1. AlBN2 (Pmm2): HSE06@PBE calculated smallest direct gap 3.828 eV
2. m-HfO2: HSE06@PBE calculated smallest direct gap 5.972 eV; vs experiment: smallest direct gap 5.61 eV (monoclinic, powder, 300 K, diffuse reflectance)
3. NbO5Ta (P2/m), +1.5% equibiaxial strain in (001): PBEsol calculated smallest direct gap 2.414 eV
4. S7SeW4 (Pm), [010] axis strained uniaxially by +0.5%: PBE0@PBE calculated smallest direct gap 2.585 eV